AM05 run on InAlSbAs in P3m1, #156 finished: computed energy gap = 0.00 eV
GGA-PBEsol run on CrRuIrGa in R3m, #160, +2% uniaxial strain along [1-100] finished: atomic volume = 13.4 Å³ per atom
HSE run on Ni4AgSe8 in F-43m, #216, +0.8% uniaxial strain along [111] finished: atomic volume = 20.2 Å³ per atom
PBE0@PBE run on cinnabar (HgS) in P3221 finished: computed direct gap E_g,dir = 2.882 eV; vs experiment: band gap = 2.0 eV (α (cinnabar, hexagonal))
r²SCAN run on Pt5NiAs in P4/mmm, #123 finished: computed energy gap = 0.00 eV
GLLB-SC run on V2O5 in C2/c, #15, on the lattice of Ta2O5 finished: computed energy gap = 2.52 eV; vs experiment: unstrained V2O5 (Pmmn): band gap = 2.2 eV
HSE run on LaYAl2O6 in Pmma, #51, Pmma order with 33% unlike pairs finished: computed energy gap = 5.56 eV
rVV10 run on C10H2F4O2S in P-1, #2, at 2 GPa finished: atomic volume = 10.5 Å³ per atom; vs experiment: C10H2F4O2S (P-1) at ambient pressure: volume = 11.88 Å³/atom (120 K, diffraction)
MACE-MPA-0+D3(BJ) (machine-learned potential) run on Kr in Im-3m, #229 finished: total energy with respect to the face-centered cubic phase = -2.31 meV per atom
optB88-vdW run on MgSiCl6 in R-3, #148 finished: computed energy gap = 3.12 eV
PBEsol+D3(BJ) run on CO2 in P42/mnm, #136 (remark: doubtful) finished: harmonic mean of the directional hole effective masses = 3.114 m₀
WC run on ZnTiGa2 in P4/mmm, on the lattice of MgTiGa2 finished: computed energy gap = 0.00 eV
GGA-PBEsol run on PuMg2 in Fd-3m, #227 finished: single-crystal elastic constant C44 = 17.82 GPa, maximum local spin moment = 5.489 μB, Poisson's ratio ν_H in the Hill approximation = 0.269, longitudinal acoustic velocity (polycrystalline average) = 3.169 km/s, polycrystalline shear wave velocity = 1.781 km/s, Debye temperature derived from elastic moduli = 202.9 K
GGA-PBEsol run on Mn3Cr5Fe3Si5 in R3m, +3% biaxial strain in the (0001) plane (remark: doubtful) finished: net magnetic moment μ = 0.01 μB/atom
GW (G0W0@r2SCAN) run on Mg2Cd4Se2S3Te in Cm finished: computed direct gap E_g,dir = 2.214 eV
rVV10 run on LaRuAuGa2 in P4/nmm finished: atomic volume = 20.9 Å³ per atom